First-principles data

Q: What does HSE06@PBE give for BaCaZr2O6 (Imm2) (+3% shear strain between [001] and [010])?
A: The computed min. direct gap is 5.603 eV.

Task: estimate the GGA-PBE result for AgLi2F3 (I4/mmm).
Answer: directionally averaged hole effective mass (harmonic mean) 1.206 m_0

Task: estimate the GGA-PBE result for Ti3InN4 (Pm-3m).
Answer: mean density of states in a window of roughly ±0.2 eV centred on EF 0.504 states/eV per atom

Task: estimate the GGA-PBE result for AgIn (R-3m).
Answer: mean density of states in a window of roughly ±0.2 eV centred on EF 0.388 states/eV per atom

Q: What does GGA-PBEsol give for delafossite CuRhO2 (R-3m) (+2.25% shear strain between [0001] and [1-100])?
A: The energy difference ΔE with respect to the unstrained lattice is 0.489 meV/atom and the shearing stress (τ) is 0.604 GPa.

In the lab, Al2S3 (wurtzite) shows a density of 2550 kg/m³.
Q: What does GGA-PBEsol give for Al2S3 (aluminum sulfide) (Cc)?
A: The lattice parameter a is 11.16 angstrom, the length of lattice vector b is 6.406 angstrom, the unit cell dimension c is 6.976 angstrom, the theoretical density is 2.348 g cm⁻³, the mean NN distance is 2.226 angstrom and the conventional-cell β is 121.6 °.

Q: What does DFT-LDA give for KCoO2 (Cmme) (+3% biaxial strain in the (001) plane)?
A: The maximum local spin moment is 2.232 μ_B, the energy difference ΔE with respect to the unstrained lattice is 15.35 meV/atom and the direction-averaged in-plane stress σip (positive for tension) is 6.036 GPa.

Q: What does MACE-MPA-0 (machine-learned potential) give for Fe2Co3Ni3 (P4mm) (+1% uniaxial strain along [001])?
A: The mean atomic volume is 11.3 Å^3/atom.

Q: What does r²SCAN give for CuOsCa2O6 (Fm-3m)?
A: The magnetic moment is 0.33 μB/atom.

Q: What does PBE0@PBE give for InGa2AlO6 (Cm)?
A: The computed min. direct gap is 4.365 eV.

Q: What does MACE-MPA-0 (machine-learned potential) give for RuCo2NiSi8 (R3m) (-2% uniaxial strain along [1-100])?
A: The energy difference ΔE with respect to the unstrained lattice is 1.708 meV/atom and the uniaxial stress (tension positive) is -2.042 GPa.

In experiments on LaH2 (Fm-3m), the density is 5.14 g/cm³ (fcc) and a = 5.663 Å (fluorite).
Q: What does r²SCAN give for cubic lanthanum dihydride?
A: The theoretical density is 5.165 g cm⁻³, the mean NN distance is 2.450 angstrom, the lattice parameter a is 5.659 angstrom and the average nearest-neighbor distance at the 8-coordinate La site is 2.450 angstrom.

Task: estimate the GGA-PBE result for an atomically thin sheet of SnGaSbTe4.
Answer: mean NN distance 2.989 angstrom, thickness t measured between outermost atomic centres 10.75 angstrom, lattice parameter a 4.272 angstrom and average nearest-neighbor distance at the 6-coordinate Ga site 2.952 angstrom

Q: What does GGA-PBEsol give for tetragonal strontium titanate (I4/mcm) (+3% uniaxial strain along [001], other dimensions held)?
A: The energy difference ΔE with respect to the unstrained lattice is 9.819 meV/atom and the uniaxial stress (tension positive) is 8.856 GPa.

In experiments on SnSSe (alloy, P-3m1), the band gap is 1.59 eV (nanostructure, diffuse reflectance).
Q: What does PBE0@PBE give for 1T-SnSSe?
A: The computed E_gap is 2.09 eV.

Q: What does PBE+D3 give for RbAg3O2 (P-3m1)?
A: The conduction-band effective mass is 1.48 m_0.

In experiments on BaTiO3 (phase not stated), the band gap is 3.41 eV (polycrystal, thermal gap extrapolated to 0 K from high-temperature redox enthalpies, high-temperature equilibrium conductivity).
Q: What does rSCAN give for BaTiO3 (Amm2)?
A: The computed E_gap is 2.54 eV.

Task: estimate the MACE-MPA-0 (machine-learned potential) result for CoIrGeSi (Pmn21) (remark: doubtful: it relaxed to a cell whose proportions differ from the given one's by over 8%).
Answer: mean atomic volume 14.0 Å^3/atom

Task: estimate the PET-OMat-S (machine-learned potential) result for zinc-blende ZnS (+1.5% biaxial strain in the (110) plane, other dimensions held).
Answer: energy difference ΔE with respect to the unstrained lattice 4.591 meV/atom and direction-averaged in-plane stress σip (positive for tension) 2.340 GPa

Experimentally, SnO (P4/nmm) has a volume of 17.46 Å³/atom (diffraction).
Task: estimate the PBE+D3(BJ) result for α-tin monoxide.
Answer: mean atomic volume 17.5 Å^3/atom

Task: estimate the GGA-PBE result for B2NP (R3m) (-1.5% biaxial strain in the (0001) plane).
Answer: mean atomic volume 8.6 Å^3/atom

Q: What does optB88-vdW give for LiScZn4Ge4 (P4mm)?
A: The E_f is -0.09 eV per atom.

Task: estimate the rSCAN result for Co3Pt2Ni3 (P-4m2) (+1.6% biaxial strain in the (001) plane, other dimensions held).
Answer: magnetic moment 1.15 μB/atom

Q: What does GGA-PBEsol give for BaHfNi4Al6 (P6/mmm)?
A: The computed E_gap is 0.00 eV.

In the lab, unstrained LaAl2 (Fd-3m) shows a bulk modulus of 69 GPa.
Q: What does PET-OMAD-S (machine-learned potential) give for LaAl2 (lanthanum dialuminide) (Fd-3m) (on the lattice of CaAl2)?
A: The K0 is 71 GPa.

Q: What does GGA-PBE give for ZrNi4P2 (P42/mnm)?
A: The maximum local spin moment is 0.000 μ_B.

Q: What does PET-OMAD-S (machine-learned potential) give for TaNbCo6 (P4/mmm) (at 8 GPa)?
A: The mean atomic volume is 11.2 Å^3/atom.

As measured, CsMgCl3 (P63/mmc) has a band gap of 8.5 eV.
Task: estimate the GGA-PBE result for hexagonal CsMgCl3 (P63/mmc).
Answer: computed E_gap 5.11 eV

Task: estimate the LAK result for CaZrNi6B (P4mm) (on the lattice of CaZrPt6B).
Answer: mean density of states in a window of roughly ±0.2 eV centred on EF 0.439 states/eV per atom

Experiment gives unstrained PbO2 (P42/mnm) a highest zone-centre phonon of 653 cm⁻¹ (Raman).
Q: What does PET-OMAD-S+D3(BJ) (machine-learned potential) give for alpha-lead dioxide (Pbcn) (+2% biaxial strain in the (100) plane, other dimensions held) (remark: without LO-TO splitting)?
A: The highest Γ-point phonon frequency is 571 cm^-1.

Task: estimate the DFT-LDA result for Hf2ZrTi2N5 (R3m) (+0.75% biaxial strain in the (0001) plane).
Answer: lattice parameter a 3.115 angstrom, unit cell dimension c 37.55 angstrom, theoretical density 9.693 g cm⁻³, mean NN distance 2.177 angstrom, d_min(Hf–first shell) 2.201 angstrom and maximum first-shell bond length around hafnium 2.231 angstrom

Task: estimate the GGA-PBE result for Pb2TiSnO6 (R3m) (on the lattice of Pb2ZrSnO6).
Answer: computed E_gap 2.20 eV